Simulation summary

Task: estimate the r2SCAN result for Rh₄ZrY₃ [P4/mmm, tetragonal].
Answer: calculated VBM–CBM gap 0.0 eV

Task: estimate the r²SCAN+rVV10 result for CrTiO₅H₃ [Cm, monoclinic].
Answer: calculated smallest direct band-gap energy E_g,dir 2.04 eV

Q: What does HSE06 give for KRb₃Se₂ [P2₁/m, monoclinic]?
A: The calculated smallest direct band-gap energy E_g,dir is 2.86 eV.

Q: What does r²SCAN+rVV10 give for Ge₂AsTe [R-3m, rhombohedral]?
A: The volumetric mass density is 5.56 g/cm^3, the decomposition energy ΔE_d (compound minus competing phases) is 36 meV atom⁻¹, the E_coh is 3.45 eV atom⁻¹ and the total density of states (TDOS) at E_F is 0.10 per eV per atom.

In experiments on AgGa0.5In0.5Te2 (alloy, I-42d), the band gap is 1.12 eV (film, 295 K, optical absorption edge).
Q: What does G0W0 with spin-orbit coupling give for Ag2InGaTe4 [I-4]?
A: The calculated VBM–CBM gap is 1.0 eV.

Q: What does r²SCAN+rVV10 give for Ti₃Pb₂Rb₄O₇ [P-1, triclinic]?
A: The magnetic moment per atom is 0.0 μ_B/atom.

Task: estimate the r²SCAN+rVV10 result for Ag₃KCsTe₄ [I4/mmm, tetragonal] (no spin).
Answer: volumetric mass density 5.90 g/cm^3, E_coh 2.88 eV atom⁻¹ and total density of states (TDOS) at E_F 0.527 per eV per atom

Task: estimate the r²SCAN+U result for Rb2MgCrF6 [P4/mmm].
Answer: largest local moment 3.17 μB, spontaneous magnetization 0.00 T and energy change from FM to the most stable non-FM ordering -5.2 meV per magnetic atom

Q: What does r²SCAN+U give for lithium metavanadate [C2, monoclinic]?
A: The ΔE_f is -2.4 eV atom⁻¹.

Task: estimate the r²SCAN+U result for WCrO₄ [I4₁md, tetragonal].
Answer: current spin polarization along the optimal direction 0.0 %, maximal altermagnetic spin-splitting energy 0.00 eV, average AM spin splitting 0.000 eV and E(lowest non-altermagnetic order) − E(lowest altermagnetic order) -29.9 meV per magnetic atom

Q: What does r²SCAN+rVV10 give for Au₂Hg₃S₄ [I222, orthorhombic]?
A: The incompressibility is 38 GPa.

Task: estimate the optB88-vdW result for TlHgS2 [I222].
Answer: atomic volume 28 Å3/atom

Q: What does r2SCAN give for GaGe2 [Imm2]?
A: The magnetic moment per atom is 0.0 μ_B/atom.

Task: estimate the PBE result for Bi₂Sb₂Te₃ [R-3m, rhombohedral].
Answer: atomic volume 34 Å3/atom

When HfGeSe (P4/nmm) is measured, the volume is 18.61 Å³/atom (diffraction).
Task: estimate the r2SCAN result for HfGeSe [P4/nmm].
Answer: atomic volume 19 Å3/atom

Task: estimate the r²SCAN+rVV10 result for EuKPSe₄ [P2₁/m, monoclinic].
Answer: ΔE_f -1.2 eV atom⁻¹

Q: What does r²SCAN+rVV10 give for MnCu₂S₂ [P-3m1, trigonal]?
A: The volumetric mass density is 5.40 g/cm^3, the decomposition energy ΔE_d (compound minus competing phases) is 50 meV atom⁻¹ and the E_coh is 4.10 eV atom⁻¹.

Task: estimate the HSE06 result for Tl₂TeCl₆ [Fm-3m, cubic].
Answer: calculated smallest direct band-gap energy E_g,dir 3.43 eV

Task: estimate the r²SCAN+U result for Cr₅Ba₅O₁₄ [P-3m1, trigonal].
Answer: calculated smallest direct band-gap energy E_g,dir 0.21 eV

Q: What does r2SCAN give for LuNd₂Li₃Se₂S₄ [P-3m1, trigonal]?
A: The shear elastic modulus is 26 GPa and the Young's modulus E is 66 GPa.

Task: estimate the r2SCAN result for AlTc₂Np [Fm-3m, cubic].
Answer: magnetic moment per atom 0.7 μ_B/atom

Q: What does PBEsol give for KAuS2 [P4/mbm]?
A: The ΔE_f is -0.6 eV atom⁻¹.

Q: What does r²SCAN+rVV10 give for elpasolite Cs2NaYF6 [Fm-3m]?
A: The volumetric mass density is 4.56 g/cm^3, the decomposition energy ΔE_d (compound minus competing phases) is -28 meV atom⁻¹ and the E_coh is 4.89 eV atom⁻¹.

Q: What does r2SCAN give for FeMn₂RbS₄ [P2, monoclinic]?
A: The calculated smallest direct band-gap energy E_g,dir is 1.23 eV.